Simulation summary

Within DFT-LDA, ZnBiI [Cmcm] (+0.8% uniaxial strain along [001]) is found to have an E_strain of 0.252 meV per atom and an axial stress under uniaxial loading (tensile positive) of 0.310 GPa.
fluorite cadmium fluoride (-2.25% uniaxial strain parallel to [111]) was studied in rev-vdW-DF2, where its volume per atom equals 13.2 Å³ per atom. In the lab, unstrained CdF2 (Fm-3m) shows a volume of 13.03 Å³/atom (diffraction).
HfRh₂Zn [No. 225] was studied in DFT-LDA (remark: doubtful: it includes the strain energy of another functional's geometry), where its heat of formation equals -0.84 eV/atom.
Mg2La2Cu2Si3Ge [C2] was studied in r2SCAN+SOC, where its mean density of states in a window of roughly ±0.2 eV centred on E_F equals 0.351 states/eV per atom.
Within vdW-DF2, strontium orthogermanate (Sr₂GeO₄) [No. 11] is found to have a volume per atom of 17.0 Å³ per atom.
Within HSE06 hybrid DFT, Tl₂SnMg₂Te₄ [No. 12] is found to have a calculated E_g (direct) of 1.590 eV.
Within GGA-PBEsol, NaAgSe [F-43m] is found to have a volume per atom of 22.1 Å³ per atom.
Within MACE-MPA-0 (machine-learned potential), Cu₂Co₂PtMn [No. 123] is found to have a highest zone-center phonon frequency of the computed cell of 230.4 cm^-1.
Within r2SCAN meta-GGA, La₄S₂TeSeH₄ [No. 12] (biaxial ε_∥ = +0.75%, (010) plane) (remark: without LO-TO splitting) is found to have a highest-frequency Γ mode without LO–TO splitting of 1044 cm^-1.
Within r2SCAN meta-GGA, B19 TiPt [No. 51] (under uniaxial strain of +4.5% in the [001] direction, other dimensions fixed) is found to have an average nearest-neighbor distance ⟨d_NN⟩ of 2.743 Å, a minimum distance from Ti to its nearest neighbors of 2.743 Å and a longest Ti–neighbour distance in the first coordination sphere of 3.080 Å.
cadmium telluride (CdTe) [No. 160] was studied in PET-OMat-S (machine-learned potential), where its volume per atom equals 36.4 Å³ per atom. As measured, CdTe (F-43m) has a volume of 34.01 Å³/atom (diffraction).
TaVGe [P4/nmm] was studied in r2SCAN meta-GGA, where its ρλ along the c-axis equals 14.10 10⁻¹⁶ Ω m².
In₂BNP₂ [No. 8] was studied in vdW-DF2, where its volume per atom equals 18.7 Å³ per atom.
Rb₂HgGeSe₄ [No. 121] was studied in GGA-PBEsol, where its average electronic part of the relative permittivity equals 6.138 and its polarization-averaged long-wavelength refractive index equals 2.478.
Within r2SCAN meta-GGA, Ti₂VB₆ [No. 191] is found to have a mean density of states in a window of roughly ±0.2 eV centred on E_F of 0.262 states/eV per atom.
Within HISS+SOC, MgIn3 [Pm-3m] (remark: doubtful) is found to have an average Fermi velocity of 14.69 10⁵ m/s.
GaSb [R-3m] (+2% uniaxial strain along [0001], other dimensions held) was studied in r2SCAN meta-GGA, where its E_strain equals 3.943 meV per atom and its axial stress under uniaxial loading (tensile positive) equals 2.107 GPa.
Within rVV10, Bi4SeTe5 [C2/m] is found to have a G_Hill of 19.27 GPa, a VRH Young's modulus of 48.61 GPa, a highest zone-center phonon frequency of the computed cell of 137.5 cm^-1 and a ν (Hill average) of 0.261.
Within GGA-PBEsol, strontium oxide (SrO) [No. 136] is found to have a volume per atom of 22.3 Å³ per atom. In experiments on SrO (Fm-3m), the volume is 17.19 Å³/atom (298 K, diffraction).
Ga4Al3PAs6 [R3m] (+1.5% uniaxial strain along [0001]) was studied in r2SCAN meta-GGA (remark: without LO-TO splitting), where its highest-frequency Γ mode without LO–TO splitting equals 405 cm^-1.
HfZrGe₂O₈ [No. 119] was studied in DFT-LDA, where its average electronic part of the relative permittivity equals 4.366, its polarization-averaged long-wavelength refractive index equals 2.090 and its n_e − n_o equals 0.099.
Sc4CSe3 [Cmmm] was studied in r2SCAN+D3(BJ), where its heat of formation equals -1.69 eV/atom.
BaAg₄Sb₂ [No. 166] was studied in HSE06 hybrid DFT, where its volume per atom equals 25.0 Å³ per atom.
Within vdW-DF2, ZrVGe [P4/nmm] is found to have a mean density of states in a window of roughly ±0.4 eV centred on E_F of 0.577 states/eV per atom.
Pb₃SnS₄ [No. 12] (+1.5% biaxial strain in (001), no Poisson relaxation) was studied in HSE03, where its calculated electronic band gap equals 0.47 eV.
Within B1WC, CsKAsH [No. 156] (remark: without LO-TO splitting) is found to have a highest-frequency Γ mode without LO–TO splitting of 1940 cm^-1.
KNa2BiBr6 [R3] was studied in TASK (remark: doubtful), where its conduction-band effective mass equals 4.92 m0.
germanium ditelluride (GeTe₂) [No. 164] was studied in vdW-DF3-opt2, where its volume per atom equals 27.5 Å³ per atom.
Within r2SCAN+D3(BJ)+SOC, Hf₂IrAg [No. 123] is found to have a heat of formation of -0.46 eV/atom.
Ba2ScHfO6 [Fm-3m] was studied in DFT-LDA, where its mean density of states in a window of roughly ±0.2 eV centred on E_F equals 0.719 states/eV per atom.
Within DFT-LDA, Y₆Ge₂TeSe₃ [No. 5] (remark: doubtful: it includes the strain energy of another functional's geometry) is found to have a heat of formation of -1.59 eV/atom.
CuInGeS₄ [No. 82] (biaxial ε_∥ = +2%, (100) plane) was studied in GGA-PBEsol (remark: doubtful), where its static dielectric constant equals 10.8.